Calculations on Ca$_{16}$LuBi$_{31}$O$_{64}$ (space group Cm, #8) with r2SCAN+rVV10 yield a net magnetization of 0.00 μB per atom.

Calculations on Y2Mo4O15 (space group P21/c) with HSE06 yield a theoretical VBM–CBM gap of 4.80 eV. In experiments on it, the band gap is 3.5 eV (monoclinic, powder, UV-vis diffuse reflectance).

Calculations on ScZr2Te4 (space group C2/m) with r2SCAN yield an E$_{form}$ of -1.19 eV atom⁻¹.

With r2SCAN, we obtain for the (201) Ti$_5$Ge$_2$Si$_2$ surface (space group Cmce, #64) a workfunction of 4.39 eV.

Calculations on the (010) surface of Ba3SrRu2O9 (space group C2/c) with r2SCAN yield a surface energy per unit area of 0.91 J/m2.

With r2SCAN, we obtain for Li$_4$Pd$_3$Ga (space group Immm, #71) a B$_0$ of 66 GPa.

With r2SCAN, we obtain for the (021) HfGaGe surface (space group Cmcm, #63) a workfunction of 4.15 eV.

Calculations on a Vac$_\text{Sc}^{0}$ center in Sc$_2$Mg$_2$Ag (space group I4/mmm, #139) with r2SCAN yield a net magnetic moment of the vacancy supercell relative to the pristine supercell of 0.00 μ_B.

Calculations on the (11$\bar{2}$) TaV$_5$C$_4$ surface (space group C2/m, #12) with r2SCAN yield a workfunction of 4.14 eV.

With HSEsol, we obtain for SrCd$_7$Zn$_8$Te$_{12}$Se$_4$ (space group P1, #1) an E$_{form}$ of -0.66 eV atom⁻¹.

Calculations on Cd$_2$Zn$_2$Te$_3$Se (space group C2, #5) with r2SCAN yield an E$_{form}$ of -0.62 eV atom⁻¹.

Calculations on Rh$_3$Te$_4$ (space group C2/m, #12) (face: (1 0 0)) with RPBE (remark: on (100)) yield a RPBE potential of zero charge U$_{PZC}$ of -0.20 V and a RPBE electric double-layer capacitance of 16.5 μF/cm².